DFT results

- Al₄N₂PSb in Pm, [001] axis strained uniaxially by +1%: GGA-PBEsol a 5.793 angstrom, unit-cell parameter b 3.511 angstrom, cell parameter along the c axis 6.364 angstrom, theoretical density 3.704 g cm⁻³, nearest-neighbor distance averaged over all atoms 2.065 angstrom, minimum first-shell distance around Sb 2.584 angstrom
- MgCdSTe in R3m: r²SCAN a 4.315 angstrom, cell parameter along the c axis 21.42 angstrom, theoretical density 4.276 g cm⁻³, nearest-neighbor distance averaged over all atoms 2.607 angstrom, minimum first-shell distance around S 2.552 angstrom, first-shell S bond distance (max.) 2.559 angstrom
- CsK₂RbAu₂P₂ in Pm, (001) plane strained biaxially by -1%: HSE a 6.263 angstrom, unit-cell parameter b 6.429 angstrom, cell parameter along the c axis 6.490 angstrom, theoretical density 5.003 g cm⁻³, nearest-neighbor distance averaged over all atoms 2.914 angstrom, minimum first-shell distance around Rb 3.453 angstrom
- Pd₅Sn intermetallic in R32: r²SCAN a 4.839 angstrom, cell parameter along the c axis 13.88 angstrom, theoretical density 11.52 g cm⁻³, nearest-neighbor distance averaged over all atoms 2.791 angstrom
- Cd4Zn3S6Se in R3m, at 2 GPa: HSE a 3.989 angstrom, cell parameter along the c axis 69.50 angstrom, theoretical density 4.769 g cm⁻³, nearest-neighbor distance averaged over all atoms 2.423 angstrom, minimum first-shell distance around Zn 2.321 angstrom, first-shell Zn bond distance (max.) 2.434 angstrom
- Cs2SeF2Cl4 in I4/mmm: r²SCAN a 7.125 angstrom, cell parameter along the c axis 10.30 angstrom, theoretical density 3.330 g cm⁻³, nearest-neighbor distance averaged over all atoms 2.523 angstrom, mean nearest-neighbour distance of Cl 2.436 angstrom
- SnSiO₄ in Cmmm: r²SCAN a 6.254 angstrom, unit-cell parameter b 6.426 angstrom, cell parameter along the c axis 2.950 angstrom, theoretical density 5.903 g cm⁻³, nearest-neighbor distance averaged over all atoms 1.834 angstrom, minimum first-shell distance around O 1.753 angstrom
- SrCd₂AgZn intermetallic in Fmm2: GGA-PBEsol a 6.247 angstrom, unit-cell parameter b 6.246 angstrom, cell parameter along the c axis 11.88 angstrom, theoretical density 6.958 g cm⁻³, nearest-neighbor distance averaged over all atoms 2.791 angstrom, average bond length from Sr to its 16 closest atoms 3.538 angstrom
- HfTi2SiO8 in Cmm2, at 1.5 GPa: HSE a 6.377 angstrom, unit-cell parameter b 6.442 angstrom, cell parameter along the c axis 5.916 angstrom, theoretical density 5.880 g cm⁻³, nearest-neighbor distance averaged over all atoms 1.863 angstrom, minimum first-shell distance around Ti 1.917 angstrom
- ScGaAl2N4 in Cmmm, +2% biaxial strain in the (100) plane: r²SCAN a 5.909 angstrom, unit-cell parameter b 8.592 angstrom, cell parameter along the c axis 3.062 angstrom, theoretical density 4.799 g cm⁻³, nearest-neighbor distance averaged over all atoms 2.114 angstrom, minimum first-shell distance around Al 2.128 angstrom
- Cu₂GeSe₃ in Cc: r²SCAN a 6.784 angstrom, unit-cell parameter b 11.82 angstrom, cell parameter along the c axis 6.827 angstrom, theoretical density 5.609 g cm⁻³, nearest-neighbor distance averaged over all atoms 2.385 angstrom, β angle of the conventional unit cell 109.2 deg; vs lab value: a = 6.77, b = 11.862, c = 6.771 Å (single crystal, 293 K, single-crystal X-ray diffraction, on the paper's own axes); Cu2GeSe3 (tetragonal): density = 5.57 g/cm³ (experimental, not X-ray)
- lithium zinc arsenide (LiZnAs) in Cmc2₁: HSE a 4.158 angstrom, unit-cell parameter b 7.198 angstrom, cell parameter along the c axis 6.748 angstrom, theoretical density 4.843 g cm⁻³, nearest-neighbor distance averaged over all atoms 2.569 angstrom, average bond length from As to its 7 closest atoms 2.589 angstrom; vs lab value: LiZnAs (zincblende, F-43m): density = 4.58 g/cm³
- RbCdSbBr₃Cl₃ in P1: r²SCAN a 7.031 angstrom, unit-cell parameter b 7.062 angstrom, cell parameter along the c axis 7.367 angstrom, theoretical density 3.476 g cm⁻³, nearest-neighbor distance averaged over all atoms 2.763 angstrom, minimum first-shell distance around Sb 2.660 angstrom
- magnesium zinc cadmium sulfide (Mg₄ZnCdS₆) in C2/m, at 10 GPa: r²SCAN a 18.55 angstrom, unit-cell parameter b 3.578 angstrom, cell parameter along the c axis 6.209 angstrom, theoretical density 3.994 g cm⁻³, nearest-neighbor distance averaged over all atoms 2.513 angstrom, minimum first-shell distance around Zn 2.500 angstrom
- In5AlAs6 in P3m1, -1.5% uniaxial strain along [1-100]: r²SCAN a 4.215 angstrom, cell parameter along the c axis 21.08 angstrom, theoretical density 5.323 g cm⁻³, nearest-neighbor distance averaged over all atoms 2.582 angstrom, minimum first-shell distance around In 2.612 angstrom, first-shell In bond distance (max.) 2.659 angstrom
- Hg2SbI2 in P-1: r²SCAN+D3(BJ) a 7.307 angstrom, unit-cell parameter b 7.661 angstrom, cell parameter along the c axis 7.815 angstrom, theoretical density 7.142 g cm⁻³, nearest-neighbor distance averaged over all atoms 2.729 angstrom
- HfZrIr2As2 in P-4m2: HSE a 4.307 angstrom, cell parameter along the c axis 6.090 angstrom, theoretical density 11.82 g cm⁻³, nearest-neighbor distance averaged over all atoms 2.636 angstrom
- lanthanum zinc aluminum silicide (LaZnAl₂Si) in Fmm2: r²SCAN a 5.996 angstrom, unit-cell parameter b 6.005 angstrom, cell parameter along the c axis 10.76 angstrom, theoretical density 4.907 g cm⁻³, nearest-neighbor distance averaged over all atoms 2.641 angstrom, average bond length from Si to its 5 closest atoms 2.579 angstrom
- CdRhPdZn intermetallic in F-43m: r²SCAN a 6.229 angstrom, theoretical density 10.64 g cm⁻³, nearest-neighbor distance averaged over all atoms 2.697 angstrom
- Fe₃CoMn₂ intermetallic in P4/mmm: GGA-PBEsol (remark: doubtful) a 2.438 angstrom, cell parameter along the c axis 10.44 angstrom, theoretical density 9.001 g cm⁻³, nearest-neighbor distance averaged over all atoms 2.437 angstrom, minimum first-shell distance around Fe 2.435 angstrom, first-shell Fe bond distance (max.) 2.462 angstrom
- titanite-type CaGe₂O₅ in C2/c, (001) plane strained biaxially by -1%: r²SCAN a 6.493 angstrom, unit-cell parameter b 8.699 angstrom, cell parameter along the c axis 6.897 angstrom, theoretical density 4.899 g cm⁻³, nearest-neighbor distance averaged over all atoms 1.833 angstrom, minimum first-shell distance around Ca 2.271 angstrom; vs lab value: unstrained CaGe2O5 (phase not stated): density = 4.86 g/cm³
- TaNbCo₄Al₆ intermetallic in I4/mmm: r²SCAN a 4.007 angstrom, cell parameter along the c axis 19.42 angstrom, theoretical density 7.151 g cm⁻³, nearest-neighbor distance averaged over all atoms 2.510 angstrom, minimum first-shell distance around Co 2.442 angstrom, first-shell Co bond distance (max.) 2.458 angstrom
- half-Heusler HfCoBi: r²SCAN a 6.143 angstrom, theoretical density 12.79 g cm⁻³, nearest-neighbor distance averaged over all atoms 2.660 angstrom
- scandium titanium nitride (ScTiN₂) in R-3m: r²SCAN a 3.069 angstrom, cell parameter along the c axis 15.15 angstrom, theoretical density 4.872 g cm⁻³, nearest-neighbor distance averaged over all atoms 2.156 angstrom